Calculated properties

PBE+D3(BJ)+SOC predicts that InGaN2 [Pmn21] (remark: doubtful: it includes the strain energy of another functional's geometry) has a formation energy of -0.35 eV per atom.
revPBE predicts that Fe2P [P-62m] (remark: doubtful: it includes the strain energy of another functional's geometry) has a formation energy of -0.40 eV per atom. In experiments on Fe2P (P-62m), the formation enthalpy is -39 kcal/mol (298 K).
GGA-PBE predicts that Si2CGe [Pmn21] has a formation energy of 0.19 eV per atom.
MACE-MPA-0 (machine-learned potential) predicts that Ir2PdNiSiGe3 [Pm] has a formation energy of -0.41 eV per atom.
MACE-MPA-0+D3(BJ) (machine-learned potential) gives Lu2InSbO6 [R3] a formation energy of -2.70 eV per atom.
GGA-PBEsol gives LiSrIn3P4 [P-43m] a formation energy of -0.39 eV per atom.
GGA-PBE predicts that C40 TaSi2 (remark: doubtful: it includes the strain energy of another functional's geometry) has a formation energy of -0.47 eV per atom. As measured, it has a formation enthalpy of -116 kJ/mol (298 K).
GGA-PBEsol predicts that alpha-Ga2O3 [R-3c] has a formation energy of -1.96 eV per atom. As measured, Ga2O3 (β, monoclinic, C2/m) has a formation enthalpy of -1089.1 kJ/mol.
GGA-PBEsol predicts that PtPdSi4 [R-3m] (remark: doubtful: it includes the strain energy of another functional's geometry) has a formation energy of -0.20 eV per atom.
PET-MAD-S 1.6+D3(BJ) (machine-learned potential) gives a 2D sheet of Sn2GeS2Se4 [Cm] (1-layer-thick film) a formation energy of -0.30 eV per atom.
GGA-PBE gives PtNiSi2 [Pmn21] a formation energy of -0.54 eV per atom.
GGA-PBE gives HfSnGeSiO8 [P-1] a formation energy of -2.18 eV per atom.
GGA-PBEsol predicts that TaNb3N4 [Imm2] has a formation energy of -1.31 eV per atom.
PET-MAD-S 1.6 (machine-learned potential) predicts that Hf2Zr2AuCu [C2/m] has a formation energy of -0.29 eV per atom.
GGA-PBE gives HfZr3O8 [C2/m] a formation energy of -3.42 eV per atom.
GGA-PBEsol gives TiVO4 [I-4m2] (remark: doubtful: it includes the strain energy of another functional's geometry) a formation energy of -2.77 eV per atom.
GGA-PBE predicts that CdHgTe2 [P3m1] (remark: doubtful: it includes the strain energy of another functional's geometry) has a formation energy of -0.32 eV per atom.
r²SCAN predicts that HfZrSi2 [Pmn21] (remark: doubtful: it includes the strain energy of another functional's geometry) has a formation energy of -0.92 eV per atom.
LAK predicts that La2Zn6SnGe2 [Amm2] (remark: doubtful: it includes the strain energy of another functional's geometry) has a formation energy of -0.42 eV per atom.
PET-OMat-S (machine-learned potential) predicts that K2PtC2 [P-3m1] has a formation energy of -0.15 eV per atom.
SevenNet-0 (machine-learned potential) gives YScNb2O8 [P2] a formation energy of -3.07 eV per atom.
vdW-DF-cx gives Mo2SSe3 [P2/m] (remark: doubtful: it includes the strain energy of another functional's geometry) a formation energy of -0.78 eV per atom.
GGA-PBEsol gives Zn4TeSSe2 [Pm] a formation energy of -0.60 eV per atom.
PBE+D3(BJ) predicts that Hf2ZrTiCl16 [P1] has a formation energy of -1.87 eV per atom.
GGA-PBEsol predicts that Cs3KPb2O6 [Pm] has a formation energy of -1.28 eV per atom.
vdW-DF-C09 gives FeNi [P-6m2] (remark: doubtful: it includes the strain energy of another functional's geometry) a formation energy of 0.03 eV per atom.
LDA gives Ni2In3 [P-3m1] a formation energy of -0.17 eV per atom. As measured, Ni2In3 (P-3m1) has a formation enthalpy of -104 kJ/mol (at 298 K).
GGA-PBE predicts that Pb2MoWO8 [I-4] has a formation energy of -1.89 eV per atom.
GGA-PBE gives NaH4PO5 [P21/m] (remark: doubtful: it includes the strain energy of another functional's geometry) a formation energy of -1.58 eV per atom. Experimentally, NaH4PO5 (Pna21) has a formation enthalpy of -1.727 eV/atom (298 K).
PET-MAD-S 1.6 (machine-learned potential) predicts that GaAlNP [P3m1] has a formation energy of -0.56 eV per atom.
GGA-PBEsol gives YSc3Cu4 [Im-3m] a formation energy of -0.24 eV per atom.
PET-OMAD-S (machine-learned potential) predicts that CuP2 [P21/c] has a formation energy of -0.15 eV per atom. In experiments on CuP2 (P21/c), the formation enthalpy is -29 kcal/mol (298 K).